DFT results

MgGa3 (Pm-3m) by r²SCAN (remark: doubtful) => mean Fermi velocity ⟨vF⟩ 12.72 10⁵ m/s
In2AgSb (Amm2) by HSE12s => mean Fermi velocity ⟨vF⟩ 6.706 10⁵ m/s
CoNi3 (P-6m2), +1% biaxial strain in the (0001) plane by PBEsol => mean Fermi velocity ⟨vF⟩ 2.377 10⁵ m/s, DOS spin polarization near EF -77.28 %, highest spin moment of any atom 1.682 μB, E_strained − E_unstrained 2.949 meV atom⁻¹, mean biaxial stress (tension positive) 4.345 GPa [measured: unstrained CoNi3 (alloy, Fm-3m): ordered moment = 1.9 μB (for Co, neutron diffuse scattering)]
L12 VPt3 by LDA (VWN) (remark: doubtful) => mean Fermi velocity ⟨vF⟩ 2.484 10⁵ m/s
AsSe (P63/mmc), at 4.5 GPa by MVS => mean Fermi velocity ⟨vF⟩ 6.624 10⁵ m/s
Au2NiSn (P4/mmm) by PBEsol (remark: doubtful) => mean Fermi velocity ⟨vF⟩ 5.789 10⁵ m/s
BaAu2 (P6/mmm), on the lattice of BaGe2 by HSE06 (remark: doubtful) => mean Fermi velocity ⟨vF⟩ 5.719 10⁵ m/s
PtGe (P63/mmc), on the lattice of ZrGe by TPSS (remark: doubtful) => mean Fermi velocity ⟨vF⟩ 6.532 10⁵ m/s
ZrIr2Co (P4/mmm), -3.6% biaxial strain in the (100) plane by PBEsol => mean Fermi velocity ⟨vF⟩ 4.174 10⁵ m/s, E_strained − E_unstrained 54.44 meV atom⁻¹, mean biaxial stress (tension positive) -17.59 GPa
AgInS2 (P3m1), on the lattice of AgInSe2 by WC => mean Fermi velocity ⟨vF⟩ 2.757 10⁵ m/s
InBi (P4/mmm), at 2 GPa by LDA (remark: doubtful) => mean Fermi velocity ⟨vF⟩ 8.620 10⁵ m/s
FeCoMnNi (P2/m), on the lattice of FeCoPtNi by PBEsol => mean Fermi velocity ⟨vF⟩ 2.266 10⁵ m/s, DOS spin polarization near EF -38.06 %, highest spin moment of any atom 3.025 μB